Calculated properties

orthorhombic NbCuGa intermetallic [Amm2], (111)-oriented surface; DFT (r2SCAN); surface energy γ 2.11 J/m²
trigonal manganese tantalum oxide Mn4Ta2O9 [P-3c1]; DFT (r2SCAN); density ρ 6.93 g cm⁻³; energy relative to the most stable decomposition products -9 meV per atom; E_coh 6.14 eV/atom; vs experiment: density = 6.81 g/cm³ (hexagonal, Mn4Nb2O9 type, X-ray density)
BaAl3Si [I4mm], (110) surface; DFT (r2SCAN); E_vac − E_F 3.40 eV
CuCrO2 [P63/mmc]; r2SCAN+U; largest atomic magnetic moment 2.44 μB; saturation magnetic polarisation J_s 0.00 T; energy of the lowest non-ferromagnetic order relative to the ferromagnetic state -7 meV per magnetic atom; vs experiment: CuCrO2 (R-3m): ordered moment = 2.8 μB (for Cr, give or take 0.2, the largest moment of an elliptical helix, at 5 K, by neutron diffraction, on a single crystal)
cubic zinc beryllium selenide Zn3BeSe4 [P-43m], (110)-oriented surface; band alignment in G0W0 (on r2SCAN's bands); G0W0 ionization potential 6.97 eV; CBM energy above the H⁺/H₂ redox level at pH 7 (G₀W₀) 0.48 eV; G0W0 driving force for oxygen evolution at pH 7 1.72 eV; limiting driving force for water splitting at pH 7 on the most stable surface (G0W0) 0.48 eV
trigonal niobium carbide Nb2C [P-3m1]; r2SCAN+D4; bulk modulus K 234 GPa
Ca48AlGe7O64 [Fm-3m]; DFT (r2SCAN); net spin moment 0.00 μ_B/atom
α-hexacelsian (BaAl2Si2O8); r2SCAN+U, at the ground state's structure; estimated depth of the Ce³⁺ 5d level below the conduction band edge 1.68 eV
trigonal samarium hafnium nitride SmHf2N3 [P-3m1]; DFT (r2SCAN); atomic volume 12.8 A^3/atom
Zr2H3 [P42/mcm]; DFT (r2SCAN); net spin moment 0.00 μ_B/atom
hexagonal indium gallium sulfide InGaS3 [P6_1], (10-10)-oriented surface; band alignment (HSE06, as a correction to r2SCAN+rVV10) (remark: about 0.3 eV more on a face of like energy); HSE06 valence band offset (hole barrier) from CdTe at the most stable surface 0.98 eV
tetragonal lanthanum platinum selenide La5PtSe4 [I4/mmm]; hybrid DFT (HSE06); calculated VBM–CBM gap 0.00 eV
rhombohedral aluminum tantalum nitride AlTa11N12 [R32], (10-10)-oriented surface; DFT-LDA; E_vac − E_F 4.79 eV
CuGaTeS [I212121]; DFT (r2SCAN); density ρ 5.35 g cm⁻³; energy relative to the most stable decomposition products 66 meV per atom; E_coh 3.45 eV/atom
trigonal LaAlTeO6 [P312]; DFT (r2SCAN); shear modulus G 66 GPa; modulus of elasticity 172 GPa
orthorhombic rhodium aluminum silicide Rh5Al2Si [Pbam]; DFT (r2SCAN); square root of the Fermi-surface average of v_F² 3.17 10⁵ m/s; plasma frequency for light polarized along a 2.15 eV; plasma frequency ω_p along b 2.21 eV; ω_p (E ∥ c) 3.46 eV
tetragonal CoPd8 intermetallic [I4/mmm], (411)-oriented surface; DFT (r2SCAN); E_vac − E_F 4.91 eV
Au2TiAl [Fm-3m], (331) surface; r2SCAN+rVV10; surface energy γ 1.57 J/m²
tetragonal calcium telluride CaTe3 [P-42_1m]; DFT (r2SCAN); net spin moment 0.00 μ_B/atom
Ag2CdSiSe2S2 [Pc]; hybrid DFT (HSE06); heat of formation -0.54 eV/atom
tetragonal In2GeTe [I-42d]; the study of doping limits (r2SCAN+rVV10, against HSE06's band edges); n-type doping limit below the conduction band minimum -0.41 eV; E_F − E_V at the p-type doping limit 0.15 eV; lower of the n-type and p-type doping limits -0.41 eV
rhombohedral Li8As2Se [R-3m]; r2SCAN+rVV10; heat of formation -0.97 eV/atom
cubic zinc beryllium telluride Zn3BeTe4 [P-43m]; hybrid DFT (HSE06); calculated smallest direct gap 2.81 eV; calculated band-gap energy (incl. SOC) 2.47 eV
Zr6Ni16Si7 [Fm-3m], (210) surface, no spin; DFT (r2SCAN); surface energy γ 2.50 J/m²